With PET-MAD-S 1.6+D3(BJ) (machine-learned potential), we obtain for Bi2Sb2SSe5 [C2/m] a formation energy per atom of -0.4 eV per atom.

Calculations on lacunar spinel GaNb4Se8 with DFT-LDA yield a calculated band gap E_g of 0.0 eV. Experiment gives it a band gap of 0.12 eV (cubic lacunar spinel (high-temperature phase), single crystal, four-probe dc resistivity).

Calculations on a freestanding sheet of WMoSSe3 [Cm, #8] (2-layer slab) with DFT (PBE) (remark: doubtful) yield an electron affinity (EA) of 4.1 eV.

Calculations on BiSbGa2Te6 [Pm] with PBE+D3(BJ) yield a unit cell dimension a of 6.991 angstrom, a b lattice parameter of 4.260 angstrom, a c of 11.15 angstrom, a density ρ of 6.390 g cm⁻³, an average nearest-neighbor distance ⟨d_NN⟩ of 2.707 angstrom and a β (conventional cell) of 104.7 degrees.

With DFT (PBE), we obtain for gallium phosphide (GaP) an average volume per atom of 21 Å³ per atom. Experimentally, it has a volume of 20.24 Å³/atom (diffraction).

With r2SCAN meta-GGA, we obtain for LaYTaNbO8 [C2, #5] (remark: doubtful: it includes the strain energy of another functional's geometry) a formation energy per atom of -3.5 eV per atom.

Calculations on the (100) surface of InGaAs2 [Pmn21] (8.3 Å film) with DFT (PBEsol) yield an electron affinity (EA) of 3.9 eV.

With DFT (PBEsol), we obtain for C substituting for N in α-LiH2N [I-4] (25% C) a cell spin magnetic moment of 1 Bohr magnetons.

Calculations on a neutral Ta self-interstitial (Ta_i) in lithium orthotantalate (Li3TaO4) [Pmn2_1, #31] (supercell of 32 atoms) with HSE06@PBE yield a calculated width of the largest electronic gap close to E_F of 3.781 eV, a calculated E_gap (HOMO-LUMO) of 1.040 eV, a cell spin magnetic moment of 1 Bohr magnetons and a maximum spin magnetic moment on a single atom of 0.365 Bohr magnetons. As measured, undoped Li3TaO4 (alloy, Fm-3m) has a band gap of 4.65 eV.

With DFT-LDA, we obtain for a freestanding sheet of GeBiSbTe4 (remark: doubtful) an ionization energy of 5.3 eV.

With DFT (PBE), we obtain for a neutral N vacancy (VN) (next to 6 Sc) in Sc3InN4 [P4/mmm, #123] (32-atom simulation cell, with respect to the elemental phases) (remark: doubtful: it includes the strain energy of another functional's geometry) a defect formation energy of 3.6 eV.

With MACE-MPA-0 (machine-learned potential), we obtain for MgNb2O5(001) [Cmcm, #63] (4.9-Å-thick slab) a surface energy per unit area of 0.7 J/m^2.

With DFT (PBEsol), we obtain for Sn4SeS3 [Pm, #6] a calculated lowest direct band-gap energy E_dir of 0.797 eV. As measured, SnS0.75Se0.25 (alloy, orthorhombic, Pnma) has a smallest direct gap of 1.2 eV (film, UV-Vis transmission).

With DFT-LDA, we obtain for Sb substituting for Sn (SbSn) in SnMoS2Se2 [P3m1, #156] (1-in-4 replacement) an average DOS within approximately ±0.4 eV of the Fermi level of 0.213 states/eV per atom.

Calculations on a (010) film of ZrO2 (about 8 Å thick, with Sn for the outermost Zr) with TPSS yield an electron affinity (EA) of 4.0 eV.

Calculations on a neutral Se vacancy in Ag2InGaSe4 [I-4] (32-atom cell, from the pure elements) with DFT (PBEsol) yield a defect formation energy of 2.1 eV.